Q: What does r²SCAN give for Sn5Ge8Si [Imm2]?
A: The unit cell dimension a is 4.216 Å, the lattice constant b is 4.229 Å and the lattice constant c is 42.08 Å.

Task: estimate the r²SCAN result for P on the Sb site (site 2 of 2) in Al5As2Sb3 [Cm] (1 in 9).
Answer: unit cell dimension a 7.254 Å, lattice constant b 20.98 Å, lattice constant c 4.190 Å, doped-site bond distance d_avg, averaged over the 4 nearest neighbours 2.417 Å and relative change in volume per atom -2.388 %

Task: estimate the r²SCAN result for S substituting for O in Ru4Cu3O12 [Im-3] (1 in 24).
Answer: unit cell dimension a 7.368 Å, doped-site bond distance d_avg, averaged over the 3 nearest neighbours 2.096 Å and relative change in volume per atom 2.561 %

Task: estimate the PBEsol result for Ga on the Zn site (site 1 of 2) in zinc telluride [Pmmn] (1 in 12).
Answer: unit cell dimension a 4.293 Å, lattice constant b 13.37 Å, lattice constant c 6.423 Å, doped-site bond distance d_avg, averaged over the 4 nearest neighbours 2.737 Å and relative change in volume per atom 0.725 %

Task: estimate the r²SCAN result for Pb substituting for Al (next to 1 Au and 3 Ge) in CaAuAl4Ge2 [R-3m] (1 in 16).
Answer: unit cell dimension a 4.212 Å, lattice constant c 32.32 Å, doped-site bond distance d_avg, averaged over the 4 nearest neighbours 2.775 Å and relative change in volume per atom 2.123 %

Q: What does PBEsol give for H on the O site in niobium monoxide [Pm-3m] (1 in 12)?
A: The unit cell dimension a is 4.183 Å, the doped-site bond distance d_avg, averaged over the 4 nearest neighbours is 2.048 Å and the relative change in volume per atom is -0.566 %.

Task: estimate the HSE06 result for beta-gallium(III) selenide.
Answer: unit cell dimension a 6.735 Å, lattice constant b 11.85 Å, lattice constant c 6.698 Å, density 4.933 g/cm³, average distance from each atom to its closest neighbor 2.385 Å and angle between the a and c axes of the conventional cell 108.6 °
In experiments on it, a = 6.661, b = 11.652, c = 6.649 Å (X-ray powder diffraction, on the paper's own axes).

Q: What does r²SCAN give for MgRb3H5 [I4/mcm]?
A: The unit cell dimension a is 7.886 Å and the lattice constant c is 12.29 Å.

Q: What does r²SCAN give for Co on the Rh site in NiRh2ScB [P4/mmm] (1 in 12)?
A: The unit cell dimension a is 4.079 Å, the lattice constant c is 3.854 Å, the doped-site bond distance d_avg, averaged over the 2 nearest neighbours is 1.927 Å and the relative change in volume per atom is -1.042 %.

Task: estimate the r²SCAN result for a freestanding sheet of GaNi3Te2.
Answer: unit cell dimension a 3.957 Å and separation of the outermost nuclei along the surface normal 4.980 Å

Task: estimate the r²SCAN result for Ga on the Co site in CoCa2C2N2 [Ibam] (1 in 4).
Answer: unit cell dimension a 7.265 Å, lattice constant b 9.767 Å, lattice constant c 5.076 Å, doped-site bond distance d_avg, averaged over the 4 nearest neighbours 2.070 Å and relative change in volume per atom 2.909 %

Task: estimate the r²SCAN result for Tl on the In site in RhInNa2O4 [P2/m] (1 in 4).
Answer: unit cell dimension a 5.513 Å, lattice constant b 3.194 Å, lattice constant c 5.621 Å, doped-site bond distance d_avg, averaged over the 6 nearest neighbours 2.270 Å and relative change in volume per atom 1.247 %